Simulation summary

- trigonal ordered Hf0.5Ti0.5NbCN (P3m1, #156), (1+1) SL: DFT (r2SCAN) volumetric mass density 8.811 g/cm3, mean NN distance 2.203 Å, lattice parameter a 3.073 Å, cell length c 10.70 Å, mean nearest-neighbour (NN) distance of titanium for a coordination number of 6 2.192 Å, mean nearest-neighbour (NN) distance of hafnium for a coordination number of 6 2.255 Å
- A15 Nb3Ga: DFT (LDA) electronic DOS in a window of about ±0.4 eV centered on the Fermi energy 1.315 states/eV per atom
- CoO2, sheet, two layers, turned 180°, O over O: DFT (LDA) total magnetic moment per atom 0.3 Bohr magnetons per atom
- tetragonal ordered EuSe0.25S0.25Te0.5 (P4/mmm, #123), (1+1) SL: PET-OMat-S (machine-learned potential) elastic modulus C44 17.55 GPa
- tetragonal ordered Sr0.5Ca0.5H2 (P4/mmm, #123), (1+1) SL: r2SCAN+D3(BJ) K0 41 GPa
- Al2SbAs (Pmn21), 2 + 2 superlattice: DFT (PBE) (remark: doubtful) average high-frequency dielectric constant 11.22, isotropically averaged refractive index n(λ → ∞) 3.350
- ZrSeTe, two-dimensional crystal, two stacked monolayers, same orientation, tellurium over hollow sites: DFT (LDA) (remark: doubtful: the smearing may have much effect on the result) E_vac − E_VBM 5.6 eV
- orthorhombic InGa2N3 (Imm2, #44): DFT (PBEsol) volume per atom 13 Å3/atom
- tetragonal ordered Ba0.5Sr0.5HfO3 (P4/mmm, #123): HSE06@PBE computed bandgap energy 5.4 eV
- TaNbAsP (Pmm2), 1 + 1 superlattice: MACE-MPA-0 (machine-learned potential) formation enthalpy -0.7 eV per atom
- NaTi2O3 (P-3m1): DFT (PBE) (remark: doubtful: the average over energy may be far from the value at the Fermi level itself, and can even change the other way) electronic DOS in a window of about ±0.4 eV centered on the Fermi energy 0.347 states/eV per atom
- cubic NiSi2 (nickel disilicide) (Fm-3m, #225): DFT (PBEsol) formation enthalpy -0.5 eV per atom; vs measured: formation enthalpy = -86.5 kJ/mol (298 K)
- cubic Ag2O (Pn-3m): DFT (LDA) volume per atom 17 Å3/atom; vs measured: volume = 17.98 Å³/atom (diffraction)
- NbS2 (niobium disulfide), two-dimensional crystal: PBE+D3(BJ) formation enthalpy -1.1 eV per atom
- InSe, sheet, two layers, parallel, Se over Se: PBE+D3(BJ) lattice parameter a 4.018 Å, mean NN distance 2.659 Å, height difference Δz between the highest and lowest atoms 14.48 Å, distance between the centres of the two layers 9.093 Å
- half-Heusler lanthanum platinum bismuthide (F-43m, #216): HSEsol computed bandgap energy 0.0 eV
- trigonal CrMoN2 (P3m1, #156), (4+4) SL: DFT (LDA) volumetric mass density 8.375 g/cm3, mean NN distance 2.060 Å, lattice parameter a 2.744 Å, cell length c 21.40 Å, mean nearest-neighbour (NN) distance of molybdenum for a coordination number of 6 2.133 Å, mean nearest-neighbour (NN) distance of chromium for a coordination number of 6 2.017 Å
- tetragonal Rb2NaAuO (P4/mmm, #123): DFT (PBEsol) volume per atom 28 Å3/atom
- monoclinic TaAs2 (tantalum diarsenide) (C2/m, #12): DFT (PBE) mean nearest-neighbour (NN) distance of arsenic for a coordination number of 6 2.747 Å
- MoTe2 (molybdenum ditelluride), two-dimensional crystal, bilayer, 180° twist, Te on top of Mo: DFT (r2SCAN) E_vac − E_VBM 5.0 eV
- hexagonal CoFe (P-6m2, #187): SevenNet-l3i5 (machine-learned potential) volume per atom 11 Å3/atom; vs measured: CoFe (Pm-3m): volume = 11.66 Å³/atom (diffraction)
- tetragonal NbP (niobium phosphide) (I4_1md, #109): DFT (r2SCAN) computed bandgap energy 0.0 eV; vs measured: band gap = 0 eV (a metal, no gap)
- InAlO3, two-dimensional crystal, bilayer, 180° twist, O above subsurface O: PBE+D3(BJ) lattice parameter a 3.124 Å, mean NN distance 1.982 Å, height difference Δz between the highest and lowest atoms 12.19 Å, distance between the centres of the two layers 7.367 Å
- monoclinic ordered In0.5Ga0.5Se0.5S0.5 (Pm, #6), (1+1) SL: DFT (PBE) me* 0.31 m_0